DFT results

Task: estimate the DFT (r2SCAN) result for the Co-Pd-Fe compound CoPd2Fe (P2/m, #10).
Answer: magnetization M 1.4 Bohr magnetons per atom

Q: What does DFT-PBE give for the Co-Pd-Ni compound CoPdNi2 (Pmm2, #25) (-2.4% biaxial strain in the (010) plane)?
A: The magnetization M is 0.9 Bohr magnetons per atom.

Task: estimate the DFT-PBEsol result for the Fe-Pt-Pd compound Fe2PtPd (P4/mmm, #123) (-3% biaxial strain in the (100) plane).
Answer: magnetization M 1.6 Bohr magnetons per atom

Q: What does DFT (r2SCAN) give for the Ti-Cu compound TiCu (P4/mmm, #123)?
A: The magnetization M is 0.5 Bohr magnetons per atom.

Task: estimate the DFT-PBEsol result for the Fe-Pt-Ni compound Fe3PtNi8 (Pmmm, #47) (+1.5% biaxial strain in the (100) plane).
Answer: magnetization M 1.2 Bohr magnetons per atom

Task: estimate the DFT (r2SCAN) result for Ni3CdGe4O8 (Pm) (remark: not the ground state).
Answer: magnetization M 0.4 Bohr magnetons per atom

Q: What does DFT-PBEsol give for the europium cobalt phosphide EuCo2P2 (I4/mmm, #139)?
A: The magnetization M is 1.6 Bohr magnetons per atom.

Task: estimate the WC result for GdRu2 (Fd-3m) (+1.2% biaxial strain in the (001) plane).
Answer: magnetization M 2.2 Bohr magnetons per atom
In the lab, unstrained GdRu2 (C14, P63/mmc) shows a saturation moment per atom of 2.12 μB.

Q: What does DFT (r2SCAN) give for FeTiO2F2 (C2/c, #15)?
A: The magnetization M is 0.0 Bohr magnetons per atom.

Q: What does MS2 give for K2NiF4 (I4/mmm) (+3.38% shear strain between [100] and [001])?
A: The magnetization M is 0.0 Bohr magnetons per atom.

Task: estimate the DFT (r2SCAN) result for the yttrium chromium nickel oxide Y2CrNiO6 (P2_1/c, #14).
Answer: magnetization M 0.4 Bohr magnetons per atom

Task: estimate the rev-vdW-DF2 result for VWSSe3 (P3m1) (on the lattice of NbWSSe3).
Answer: magnetization M 0.1 Bohr magnetons per atom

Q: What does DFT-PBEsol give for the hafnium titanium vanadium oxide Hf2TiVO8 (Cm, #8) (+3.6% biaxial strain in the (001) plane)?
A: The magnetization M is 0.1 Bohr magnetons per atom.

Task: estimate the DFT (LDA) result for RuFe (Cmmm).
Answer: magnetization M 1.3 Bohr magnetons per atom

Q: What does PBE+D3(BJ) give for the titanium vanadium sulfide TiVS4 (P-3m1, #164)?
A: The magnetization M is 0.1 Bohr magnetons per atom.

Task: estimate the DFT-PBEsol result for the cobalt palladium germanide Co2PdGe (Fm-3m, #225).
Answer: magnetization M 0.6 Bohr magnetons per atom

Task: estimate the DFT-PBE result for RuBaO2Se (P4/mmm, #123) (at 15 GPa) (remark: doubtful).
Answer: magnetization M 0.3 Bohr magnetons per atom

Q: What does PBE+U give for ordered Sr1.5Ca0.5MnO4 (P4mm, #99)?
A: The magnetization M is 0.0 Bohr magnetons per atom.

Q: What does PW91 give for the titanium chromium nitride Ti2CrN3 (Immm, #71)?
A: The magnetization M is 0.3 Bohr magnetons per atom.

Task: estimate the PBE+U result for the zinc manganese telluride ZnMnTe2 (Cm, #8).
Answer: magnetization M 0.0 Bohr magnetons per atom

Q: What does AM05 give for the Co-Pt-Cu compound Co3Pt2Cu3 (P4mm, #99)?
A: The magnetization M is 0.8 Bohr magnetons per atom.

Q: What does r²SCAN+rVV10 give for the Ni-Pt-Pd compound Ni2PtPd (I4/mmm, #139)?
A: The magnetization M is 0.6 Bohr magnetons per atom.

Task: estimate the hybrid DFT (HSE06) result for the iron nitride Fe4N (Pm-3m, #221).
Answer: magnetization M 2.2 Bohr magnetons per atom
In the lab, it shows a saturation moment per atom of 1.8 μB.

Q: What does rSCAN give for the Rh-Co compound RhCo (P-6m2, #187) (+1.2% biaxial strain in the (10-10) plane)?
A: The magnetization M is 1.4 Bohr magnetons per atom.

Q: What does DFT-PBE give for Co10B4CTe (I422)?
A: The magnetization M is 0.2 Bohr magnetons per atom.

Q: What does r²SCAN+rVV10 give for high-temperature hexagonal CuCsCl3?
A: The magnetization M is 0.2 Bohr magnetons per atom.

Q: What does DFT (r2SCAN) give for the Fe-Pt-Ni compound FePtNi2 (Pmmm, #47) (-0.8% biaxial strain in the (001) plane)?
A: The magnetization M is 1.2 Bohr magnetons per atom.

Q: What does DFT-PBEsol give for the Fe-Co compound Fe4Co (Fmmm, #69)?
A: The magnetization M is 2.2 Bohr magnetons per atom.

Q: What does DFT-PBE give for the titanium ruthenium oxide TiRuO4 (Pmn2_1, #31)?
A: The magnetization M is 0.0 Bohr magnetons per atom.

Q: What does DFT-PBEsol give for the barium lanthanum cobalt oxide BaLaCo2O6 (P4/mmm, #123) (-1% biaxial strain in the (001) plane) (remark: doubtful)?
A: The magnetization M is 0.4 Bohr magnetons per atom.
In the lab, unstrained Ba0.5La0.5CoO3 (P4/mmm) shows a saturation moment per atom of 0.3 μB (5 K, SQUID magnetometry).

Task: estimate the LDA (VWN) result for Heusler SnCo2Zr (Fm-3m, #225) (remark: doubtful: the smearing may have much effect on the result).
Answer: magnetization M 0.4 Bohr magnetons per atom
Measurements on it find a saturation moment per atom of 0.453 μB (Heusler).

Task: estimate the revTPSS result for the Co-Fe compound Co3Fe (R-3m, #166).
Answer: magnetization M 1.9 Bohr magnetons per atom